PBE+U predicts that HfTi3O8 (space group Cmmm) (-3% biaxial strain in the (100) plane) has a calculated E$_g$ (direct) of 2.432 eV. PET-OMat-S (machine-learned potential) predicts that orthorhombic NiSi (space group Pmmn, no. 59) (ε_[010] = +1.2%, uniaxial) has a strain energy E$_s$ of 0.417 meV/atom and an applied uniaxial stress (σ > 0 for tension) of 1.123 GPa. DFT (LDA) gives MgCdGe2O4 (space group P4mm) a m$_h$* (harmonic average over directions) of 1.305 m_e. As measured, GaP (F-43m) has a volume of 20.24 Å³/atom (diffraction). DFT-PBEsol predicts that tetragonal GaP (space group P4/mmm, no. 123) has a volume of 15.8 A^3/atom. DFT-r2SCAN gives monoclinic Co$_3$VCa$_6$O$_{12}$ (space group C2, no. 5) a net spin moment of 0.09 μ_B/atom. DFT-PBEsol predicts that an atomically thin sheet of MoWS$_2$Te$_2$ has a lowest optical-branch frequency at the BZ center (negative for an imaginary mode) of 98.63 cm⁻¹. Experimentally, RbCl (Fm-3m) has a shear modulus of 7.63 GPa, a Young's modulus of 21 GPa (cubic, polycrystal, 293 K), a C11 of 36.1 GPa (cubic, 298 K), a C12 of 6.2 GPa (cubic, 298 K) and a C44 of 4.7 GPa (cubic, 298 K). DFT-PBE gives rock-salt RbCl an isotropic shear modulus μ (Hill approximation) of 7.72 GPa, an E$_{VRH}$ of 19.64 GPa, a stiffness matrix element C11 of 32.31 GPa, a stiffness matrix element C12 of 5.41 GPa and a stiffness matrix element C44 of 5.23 GPa. DFT (LDA) gives cubic GeSe (remark: doubtful: it includes the strain energy of another functional's geometry) an energy relative to the R3m phase of 4.90 meV/atom. DFT-PBE predicts that triclinic VTaO$_5$ (space group P1, no. 1) (at the lattice parameters of TaNbO$_5$) has a calculated E$_g$ (direct) of 1.640 eV. rev-vdW-DF2 predicts that Ge2Ga2Te5 (space group R3m) (-0.75% biaxial strain in the (0001) plane) has an a-axis length of 4.065 angstrom, a unit cell dimension c of 51.20 angstrom, a crystallographic density D$_x$ of 6.275 g/cm³, an avg. NN distance r$_{NN}$ of 2.801 angstrom, a min. Ge–1NN distance of 2.786 angstrom and an ε$_⊥$ (normal to the (0001) plane) of 0.793 %. PBE+D3(BJ) predicts that MoSeTe (space group R3m) (+3% shear strain between [1-100] and [0001]) has an avg. NN distance r$_{NN}$ of 2.591 angstrom, a min. Mo–1NN distance of 2.532 angstrom and a maximum first-shell Mo–neighbour separation r$_{max}$ of 2.717 angstrom. DFT-PBE gives cubic PbCdAg$_2$ (space group F$\bar{4}$3m, no. 216) a density of states within about 0.2 eV of the Fermi energy of 0.352 states/eV per atom and a mean Fermi velocity ⟨v$_F$⟩ of 10.81 10⁵ m/s. DFT-PBEsol predicts that VPtSi (space group F-43m) has a volume of 16.0 A^3/atom. DFT-PBE predicts that In4N3As (space group Amm2) (-2% biaxial strain in the (010) plane) has a volume of 18.6 A^3/atom. PET-OMAD-S (machine-learned potential) predicts that rhombohedral WTiCN (space group R3m, no. 160) has a stiffness matrix element C44 of 203.7 GPa, a Voigt-Reuss-Hill Poisson ratio ν$_{VRH}$ of 0.259, a longitudinal wave velocity of the polycrystalline aggregate of 6.895 km s⁻¹, a polycrystalline shear wave velocity of 3.932 km s⁻¹ and a Debye temperature Θ$_D$ from the average sound velocity of 606.5 K. In experiments on unstrained TiSrO3 (Pm-3m), a = 3.905 Å and the density is 5.13 g/cm³ (specific gravity). DFT-PBEsol predicts that cubic TiSrO$_3$ (space group Pm$\bar{3}$m, no. 221) ((111) biaxial strain, ε = -0.75%) has an a-axis length of 3.883 angstrom, a crystallographic density D$_x$ of 5.205 g/cm³, an avg. NN distance r$_{NN}$ of 2.100 angstrom, a min. Sr–1NN distance of 2.734 angstrom, a maximum first-shell Sr–neighbour separation r$_{max}$ of 2.757 angstrom and an ε$_⊥$ (normal to the (111) plane) of 0.499 %. PET-MAD-S 1.6+D3(BJ) (machine-learned potential) gives rhombohedral Al$_2$YLaO$_6$ (space group R32, no. 155) (ε_[11$\bar{2}$0] = +1.2%, uniaxial) a volume of 10.5 A^3/atom. DFT (LDA) predicts that rhombohedral ordered Hg$_{0.5}$Zn$_{0.5}$Se (space group R3m, no. 160) ((11$\bar{2}$0) biaxial strain, ε = +1.6%) has a volume of 25.2 A^3/atom. B3PW91 predicts that trigonal B$_2$NP (space group P3m1, no. 156) has a calculated E$_g$ (direct) of 2.405 eV. vdW-DF2 gives pyrochlore Ti$_2$Lu$_2$O$_7$ (space group Fd$\bar{3}$m, no. 227) (at 8 gigapascals) (remark: doubtful) a m$_h$* (harmonic average over directions) of 1.179 m_e. DFT-PBE gives orthorhombic SnTiPb$_2$O$_6$ (space group Pmm2, no. 25) a calculated E$_g$ (direct) of 2.465 eV. MACE-MPA-0 (machine-learned potential) predicts that tetragonal AlIn$_2$P$_3$ (space group I$\bar{4}$m2, no. 119) has a volume of 24.5 A^3/atom. DFT-PBEsol gives Ge5Si3 (space group P3m1) (-0.8% uniaxial strain along [1-100]) a strain energy E$_s$ of 0.632 meV/atom and an applied uniaxial stress (σ > 0 for tension) of -1.146 GPa. PET-OMAD-S (machine-learned potential) predicts that monoclinic RhSi (space group P2$_1$/c, no. 14) (uniaxial [001] strain of -3.6%, laterally clamped) has a strain energy E$_s$ of 16.26 meV/atom and an applied uniaxial stress (σ > 0 for tension) of -11.71 GPa.